Computed values

Calculations on Ag [Fm-3m] with LDA yield a compression modulus of 139 GPa. When Ag (Fm-3m) is measured, the bulk modulus is 103.8 GPa (300 K, adiabatic).

With PBE, we obtain for NiIr [P4/mmm] a compression modulus of 274 GPa.

With PET-MAD-S 1.6 (machine-learned potential), we obtain for W6Mo [C2/m] a compression modulus of 228 GPa.

With MACE-MPA-0 (machine-learned potential), we obtain for HfZrN2 [P-6m2] a compression modulus of 249 GPa.

With PBE, we obtain for In3AlGa2N6 [C2/m] a compression modulus of 185 GPa.

Calculations on Ga5P4As [Imm2] with MACE-MPA-0 (machine-learned potential) yield a compression modulus of 79 GPa.

With PBEsol, we obtain for BaTa2O6 [Pbam] a compression modulus of 133 GPa.

With PBE, we obtain for antifluorite K2Se [Fm-3m] a compression modulus of 16 GPa.

Calculations on Cd3Mg5S5Se3 [Cm] with PET-MAD-S 1.6 (machine-learned potential) yield a compression modulus of 55 GPa.

Calculations on YCoO3 [R-3c] with PBE yield a compression modulus of 198 GPa.

Calculations on D03 TaW3 with PET-MAD-S 1.6 (machine-learned potential) yield a compression modulus of 212 GPa.

With MACE-MPA-0 (machine-learned potential), we obtain for Sc3CuS3TeSe [P-6] a compression modulus of 37 GPa.

Calculations on Co2Cu [P-3m1] with EAM (force field) yield a compression modulus of 156 GPa.

Calculations on rock-salt ZnO [Fm-3m] with PBEsol yield a compression modulus of 174 GPa. In the lab, it shows a bulk modulus of 191 GPa (powder, 300 K, X-ray P-V-T Birch-Murnaghan fit).

With PET-OMAD-S (machine-learned potential), we obtain for LuScPt2Bi2 [R3m] a compression modulus of 100 GPa.

Calculations on Cs2AgInBrCl5 [I4mm] with MACE-MPA-0 (machine-learned potential) yield a compression modulus of 22 GPa.

With PET-OMAD-S+D3(BJ) (machine-learned potential), we obtain for WMoS2Se2 [Pm] a compression modulus of 76 GPa.

With MACE-MPA-0 (machine-learned potential), we obtain for Mg2CdZn3O6 [Pm] a compression modulus of 149 GPa.

With PET-OMat-S (machine-learned potential), we obtain for Zn2Cd6S3Se5 [Cm] a compression modulus of 50 GPa.

Calculations on InGa2AlSbAs3 [Cm] with PBE yield a compression modulus of 53 GPa.

With PET-OMAD-S (machine-learned potential), we obtain for Al8P3As2Sb3 [Pm] a compression modulus of 65 GPa.

Calculations on Sr2NF [R-3m] with PBE yield a compression modulus of 54 GPa.

With PET-MAD-S 1.6 (machine-learned potential), we obtain for CuAlW2O8 [C2/c] a compression modulus of 164 GPa.

With PBEsol, we obtain for GaAl2InO6 [R3] a compression modulus of 211 GPa.

Calculations on Sn14GeC [F-43m] with PET-OMAD-S (machine-learned potential) yield a compression modulus of 46 GPa.

Calculations on HfTiN2 [P4/nmm] with PET-OMAD-S (machine-learned potential) yield a compression modulus of 247 GPa.

With PET-OMAD-S+D3(BJ) (machine-learned potential), we obtain for Sn2S3Se [R-3m] a compression modulus of 45 GPa.

With PET-OMAD-S (machine-learned potential), we obtain for ZrTiNbN3 [Imm2] a compression modulus of 262 GPa.

Calculations on FeCo8Se4S4 [I4/mmm] with PET-OMat-S (machine-learned potential) yield a compression modulus of 121 GPa.

With PBEsol, we obtain for SnSi5 [P21/m] a compression modulus of 82 GPa.

With MACE-MPA-0 (machine-learned potential), we obtain for Li3AlGa2O6 [C2/m] a compression modulus of 138 GPa.

Calculations on Cd2ZnTe3 [Pm] with PET-OMAD-S (machine-learned potential) yield a compression modulus of 42 GPa.